{"formula": "cubic Al4AsP3", "sg": "P-43m", "case": "(111) plane strained biaxially by +1.5%, remaining dimensions unchanged", "xc": "PBE", "lowest optical phonon at the zone centre (negative if imaginary) [cm⁻¹]": 124.8}
{"formula": "rhombohedral SnSi3", "sg": "R3m", "case": "(0001) in-plane biaxial strain of -0.75%", "xc": "PBEsol", "calculated band gap [eV]": 0.00}
{"formula": "Sn3GeSi2N8", "sg": "Pm", "xc": "PET-OMat-S+D3(BJ) (machine-learned potential)", "volume [Å³/atom]": 13.7}
{"formula": "tetragonal Hf3ZrO8", "sg": "P-42m", "case": "(001) in-plane biaxial strain of -3.6%", "xc": "PBEsol", "lattice constant a [Å]": 4.854, "lattice constant c [Å]": 5.242, "density [g/cm³]": 10.15, "mean distance to the nearest neighbour [Å]": 2.022, "shortest distance from Zr to its first shell of neighbours [Å]": 2.041, "longest distance from Zr to its first shell of neighbours [Å]": 2.041}
{"formula": "δ-MoN", "sg": "P63mc", "case": "(0001) in-plane biaxial strain of +2%", "xc": "rSCAN", "remark": "doubtful: the average over energy may be far from the value at the Fermi level itself, and can even change the other way", "density of states within about 0.4 eV of the Fermi level [states/eV per atom]": 0.372}
{"formula": "MoReS3Se", "sg": "Pm", "xc": "PBE+D3(BJ)", "calculated band gap [eV]": 0.00}
{"formula": "YNbO4", "sg": "Cmmm", "case": "at 4.5 GPa", "xc": "GW (G₀W₀@PBE)", "calculated band gap [eV]": 3.66, "experiment": "YNbO4 (C2/c) at ambient pressure: band gap = 4.4 eV (transmittance)"}
{"formula": "tetragonal ScInN2", "sg": "P4/mmm", "xc": "r2SCAN", "volume [Å³/atom]": 12.1}
{"formula": "monoclinic Mg2CdZnO4", "sg": "Pm", "case": "(001) in-plane biaxial strain of +1.6%", "xc": "AM05", "electron effective mass [m_e]": 0.24}
{"formula": "rutile GeO2", "case": "uniaxially strained by +0.8% along [100]", "xc": "rigid-ion Morse (force field)", "energy relative to the unstrained cell [meV/atom]": 0.623, "uniaxial stress, positive in tension [GPa]": 2.652}
{"formula": "rhombohedral AlGaS3", "sg": "R32", "xc": "PBEsol", "calculated band gap [eV]": 1.34}
{"formula": "WReS4", "case": "ultrathin sheet", "xc": "PBE", "mean distance to the nearest neighbour [Å]": 2.401, "height between the outermost atoms [Å]": 3.265, "lattice constant a [Å]": 3.160, "lattice constant b [Å]": 5.549, "mean distance from the W site to its 6 nearest neighbours [Å]": 2.428}
{"formula": "AuCu3-type ThSn3", "case": "(001) in-plane biaxial strain of -2%", "xc": "r2SCAN", "volume [Å³/atom]": 26.5, "experiment": "unstrained ThSn3 (Pm-3m): volume = 26.31 Å³/atom (diffraction)"}
{"formula": "rhombohedral Mg5S3Te2", "sg": "R3m", "xc": "r2SCAN", "lowest optical phonon at the zone centre (negative if imaginary) [cm⁻¹]": 30.49}
{"formula": "L10 FePt", "sg": "P4/mmm", "case": "(001) plane strained biaxially by +1%, remaining dimensions unchanged", "xc": "LDA", "lowest optical phonon at the zone centre (negative if imaginary) [cm⁻¹]": 163.5}
{"formula": "rhombohedral CdSiPSb", "sg": "R3m", "xc": "PBEsol", "density of states within about 0.2 eV of the Fermi level [states/eV per atom]": 0.575, "mean Fermi velocity [10⁵ m/s]": 3.847}